Formula, Symmetry, Case, Functional, Remark, Result, measured
rock-salt BaTe, Fm-3m, -1.2% uniaxial strain along [001], GW (G₀W₀@PBE), -, calculated band gap Eg 2.60 eV, -
Zn2CdMgO4, P3m1, "biaxial ε∥ = +0.75%, (0001) plane", PBEsol, -, "calculated direct gap Eg,dir 0.402 eV", -
ordered Hf0.5Zr0.5Se2, P21/m, -, PBE, -, average volume per atom 23.6 Å3/atom, -
NbVLiO4, P4322, -, PBEsol, not the ground state, maximum spin magnetic moment on a single atom 1.814 μB, -
FeSi-type RuSi, -, "biaxial ε∥ = -1.5%, (001) plane", GW (G₀W₀@PBE), "doubtful: the step to a band edge, which was taken from another method's bands, may not hold here", calculated band gap Eg 0.28 eV, unstrained RuSi (P213): band gap 0.31 eV (activated resistivity)
Ni2RuTiSi8, Cmmm, P = 12 GPa, r2SCAN, -, DOS within ~0.4 eV of EF 0.258 states/eV per atom, -
Ga2Au2Gd, P4/nmm, -, PBE+U, -, length of lattice vector a 4.320 Å; unit-cell edge length c 10.92 Å, -
CuCsO2, Cmcm, -, SevenNet-0 (machine-learned potential), -, ΔHf -1.04 eV atom⁻¹, -
Mo3WS8, Pmm2, +0.8% biaxial strain in the (010) plane, HSE06@PBE, -, calculated band gap Eg 1.24 eV, -
CdPbS2, R-3m, -, PET-OMAD-S (machine-learned potential), -, G_Hill 25.76 GPa; Young's modulus (Voigt–Reuss–Hill average) 68.60 GPa; second-order elastic constant C11 98.14 GPa; second-order elastic constant C12 51.56 GPa; second-order elastic constant C13 52.77 GPa; second-order elastic constant C33 100.5 GPa, -
ordered SnS0.5Se0.5, Pmmn, -, PBE, -, ΔHf -0.41 eV atom⁻¹, -
ordered Sn0.5Si0.5O2, Pmma, P = 6 GPa, PBE, -, average volume per atom 21.4 Å3/atom, -